DFT results

vdW-DF-cx run on C3 Ge2 Mo3 Sn2 (P3m1) finished: DOS near EF (about ±0.2 eV) = 0.521 states/eV per atom
PBEsol run on cubic LaAlO₃ (Pm3̄m) finished: bulk modulus K = 209 GPa; vs experimental value: LaAlO3 (rhombohedral perovskite, R-3c): bulk modulus 177 GPa (XRD)
LDA run on Ge2 Sb1 Sc1 Te5 (P3m1), on the lattice of Ge2SbAlTe5 finished: calculated bandgap = 0.40 eV
PBE run on In5AlP4As2 (Cm) finished: calculated bandgap = 0.66 eV
revPBE run on Ag1 Bi2 (R3̄m) finished: DOS near EF (about ±0.2 eV) = 0.485 states/eV per atom
PBE run on Ge1 Sn1 (P6₃mc) finished: volumetric mass density = 5.309 g/cc, average nearest-neighbor distance ⟨dNN⟩ = 2.685 Å, a = 4.380 Å, c lattice constant = 7.203 Å, average distance from the Sn site to its 4 nearest neighbors = 2.689 Å
GLLB-SC run on C9 Ge5 Si1 Sn3 (P31m), -1% biaxial strain in the (0001) plane finished: orientationally averaged effective hole mass (harmonic average) = 0.387 m0
GFN1-xTB (tight binding) run on N6 Ti5 Zr1 (C2/m), +0.5% uniaxial strain along [100] finished: elastic strain energy = 0.289 meV per atom, longitudinal stress in uniaxial tension (+) or compression (−) = 1.411 GPa
MACE-MPA-0 (machine-learned potential) run on C3 Hf1 Ti2 (P3̄m1) finished: formation energy from the elements = -0.88 eV per atom
SevenNet-l3i5 (machine-learned potential) run on C54 TiSi₂ (Fddd), at 4.5 GPa finished: mean atomic volume = 13.8 Å³/atom; vs experimental value: TiSi2 (Fddd) at ambient pressure: volume 14.14 Å³/atom (diffraction)
PBE run on rhombohedral BiFeO₃ (R3c), +1.5% biaxial strain in the (0001) plane (remark: doubtful: the k-points may have missed a band edge, or a crossing of bands) finished: orientationally averaged effective hole mass (harmonic average) = 3.772 m0
PBE run on MgZnO2 (P3m1) finished: static k value = 7.9